ZnSiN2 [#156], +2% biaxial strain in the (10-10) plane, other dimensions held | PBE | theoretical minimum direct band gap 0.398 eV
cubic antiperovskite Sr3NBi | GLLB-SC | theoretical minimum direct band gap 1.518 eV; vs experimental value: band gap = 0.89 eV (powder, diffuse reflectance)
6H-SiC [#186], started as P63mc (form 2) | r2SCAN | theoretical minimum direct band gap 3.556 eV; vs experimental value: SiC (3C, F-43m): smallest direct gap = 6.0 eV (298 K)
brucite MgH2O2, -0.5% uniaxial strain along [11-20] | GW (G0W0@PBE) | theoretical minimum direct band gap 7.476 eV
ScGaPAs [R3m], on the lattice of InGaPAs | PBEsol0 | theoretical minimum direct band gap 2.504 eV
Ba2BiTaO6 [R-3] | r2SCAN | theoretical minimum direct band gap 2.842 eV; vs experimental value: Ba2BiTaO6 (R-3): band gap = 3.2 eV (film, 40 nm, optical absorption)
rock-salt BaS [Fm-3m], -2.4% biaxial strain in the (110) plane, other dimensions held | GW (G0W0@PBE) | theoretical minimum direct band gap 3.328 eV; vs experimental value: unstrained BaS (NaCl structure, Fm-3m): smallest direct gap = 3.94 eV (2 K, at X)
ordered Mg0.5Zn0.5Te [#115], -3% biaxial strain in the (001) plane | PBEsol | theoretical minimum direct band gap 1.573 eV